DFT results

[PBEsol] CaY2TeSe3 (Pm): bulk modulus B_0 = 42 GPa
[PBEsol] HgZnS2 (P3m1): bulk modulus B_0 = 66 GPa
[PET-OMAD-S (machine-learned potential)] Pt4InSb (C2/m): bulk modulus B_0 = 155 GPa
[PET-OMat-S (machine-learned potential)] Al3GaH12 (R-3m): bulk modulus B_0 = 31 GPa
[PET-OMat-S (machine-learned potential)] NbCrAlC (P6̄m2, No. 187): bulk modulus B_0 = 155 GPa
[PBEsol+D3(BJ)] rock-salt NaBr (Fm3̄m, No. 225): bulk modulus B_0 = 27 GPa [measured: bulk modulus 19.9 GPa (298 K)]
[PBEsol] B2 MgAg: bulk modulus B_0 = 73 GPa [measured: bulk modulus 67.6 GPa (beta', single crystal, 150 K, from single-crystal elastic constants)]
[PET-OMAD-S+D3(BJ) (machine-learned potential)] BiSbSe₂Te (R3m, No. 160): bulk modulus B_0 = 48 GPa [measured: BiSbSe2Te (alloy, R-3m): bulk modulus 46.5 GPa (high-pressure X-ray diffraction)]
[SevenNet-l3i5 (machine-learned potential)] LaSc₂S₃ (Immm, No. 71): bulk modulus B_0 = 96 GPa
[PET-OMat-S (machine-learned potential)] Zn₄SSeTe₂ (Amm2, No. 38): bulk modulus B_0 = 51 GPa
[MACE-MPA-0 (machine-learned potential)] ZrSiN₂O (Cm, No. 8): bulk modulus B_0 = 87 GPa
[PBEsol] ordered Cd₀.₅Hg₀.₅Te (P4̄m2, No. 115): bulk modulus B_0 = 42 GPa
[PBEsol] PtNiGe (Pmmn): bulk modulus B_0 = 199 GPa
[PBEsol] In₄AlP₂As₃ (I4̄m2, No. 119): bulk modulus B_0 = 63 GPa
[PET-OMAD-S (machine-learned potential)] CdInGaSe₄ (I4̄, No. 82): bulk modulus B_0 = 32 GPa
[PBEsol] NiPtAl₁₄ (Cmmm, No. 65): bulk modulus B_0 = 105 GPa
[PET-OMat-S+D3(BJ) (machine-learned potential)] BiSbSe₂I₂ (P2₁/m, No. 11): bulk modulus B_0 = 20 GPa
[PET-OMat-S (machine-learned potential)] Si₂Ge₅C (P4̄2m, No. 111): bulk modulus B_0 = 81 GPa
[PET-OMAD-S+D3(BJ) (machine-learned potential)] Cd₂AsI (P3m1, No. 156): bulk modulus B_0 = 32 GPa
[PET-MAD-S 1.6+D3(BJ) (machine-learned potential)] SnGeS4 (P2/m): bulk modulus B_0 = 42 GPa
[MACE-MPA-0 (machine-learned potential)] PtS (P4₂/mmc, No. 131): bulk modulus B_0 = 120 GPa
[rVV10] SnPbGe₂Se₄ (Pm, No. 6): bulk modulus B_0 = 29 GPa
[PET-MAD-S 1.6 (machine-learned potential)] Pb₂Cd₃HgSe₂Te₄ (Cm, No. 8): bulk modulus B_0 = 31 GPa
[PBEsol] RuNiGeSi (P2₁, No. 4): bulk modulus B_0 = 204 GPa
[MACE-MPA-0 (machine-learned potential)] CdZrO₃ (R3c, No. 161): bulk modulus B_0 = 159 GPa
[SevenNet-l3i5+D3(BJ) (machine-learned potential)] SnGe₂O₆ (C2, No. 5): bulk modulus B_0 = 32 GPa
[SevenNet-0+D3(BJ) (machine-learned potential)] Tl3AlGa2Se5Te (Cm): bulk modulus B_0 = 30 GPa
[MACE-MPA-0 (machine-learned potential)] Pt₂Pd₃ (Immm, No. 71): bulk modulus B_0 = 192 GPa
[PET-OMat-S (machine-learned potential)] YScIn2N4 (R3m): bulk modulus B_0 = 161 GPa
[PBE] cubic BAs (F-43m): bulk modulus B_0 = 132 GPa [measured: bulk modulus 148 GPa (cubic)]
[rVV10] Ta3NbS8 (P-3m1): bulk modulus B_0 = 47 GPa
[PBE] ordered Sn₀.₇₅Si₀.₂₅ (P4̄m2, No. 115): bulk modulus B_0 = 44 GPa